Simulation summary

Formula; Space group; System; lab value; Functional; Remark; ω_max(Γ) [1/cm]
orthorhombic PtNiSi₂; Pmc2₁, no. 26; -; -; r2SCAN meta-GGA; without LO-TO splitting; 410
ferroelectric LiTaO3; R3c; -; -; PET-MAD-S 1.6+D3(BJ) (machine-learned potential); without LO-TO splitting; 914
CdZnTe2; P3m1; -2.4% biaxial strain in the (0001) plane; -; GGA-PBE; without LO-TO splitting; 168
tetragonal Ag₂FeGeTe₄; I4̄2m, no. 121; -; -; PET-OMat-S (machine-learned potential); "not the ground state; without LO-TO splitting"; 204
SnS; Pnma; +2% uniaxial strain along [001]; -; GGA-PBEsol; without LO-TO splitting; 275
trigonal GeSi₂; P3̄m1, no. 164; +2.4% uniaxial strain along [1-100]; -; GGA-PBEsol; without LO-TO splitting; 486
tetragonal HfVN₂; P4/mmm, no. 123; -; -; MACE-MPA-0 (machine-learned potential); without LO-TO splitting; 464
orthorhombic CSi₇; Pmm2, no. 25; -; -; r2SCAN meta-GGA; without LO-TO splitting; 701
NaSi2N3; Cmc21; -0.8% uniaxial strain along [010]; -; GGA-PBEsol; without LO-TO splitting; 1100
WC-type vanadium carbide; -; -1% biaxial strain in the (0001) plane; -; MACE-MPA-0 (machine-learned potential); without LO-TO splitting; 506
tetragonal yttrium niobate; P4̄m2, no. 115; -; YNbO4 (M fergusonite (monoclinic), C2/c): highest zone-centre phonon = 815 cm⁻¹ (powder, Raman-active modes only, Raman spectroscopy); MACE-MPA-0 (machine-learned potential); without LO-TO splitting; 630
tetragonal Pt₂RhCu₉; P4/mmm, no. 123; -; -; MACE-MPA-0 (machine-learned potential); without LO-TO splitting; 220
WC-type molybdenum phosphide; -; -2.4% uniaxial strain along [0001], other dimensions held; unstrained MoP (P-6m2): highest zone-centre phonon = 409 cm⁻¹ (single crystal, Raman at room temperature); DFT-LDA; without LO-TO splitting; 436
α-titanium; P6₃/mmc, no. 194; +0.5% uniaxial strain along [1-100]; -; r2SCAN meta-GGA; without LO-TO splitting; 170
NaBeSb; P63/mmc; -; -; SevenNet-0+D3(BJ) (machine-learned potential); without LO-TO splitting; 396
Cd2SeS; P-4m2; +1% uniaxial strain along [100]; -; GGA-PBEsol; without LO-TO splitting; 251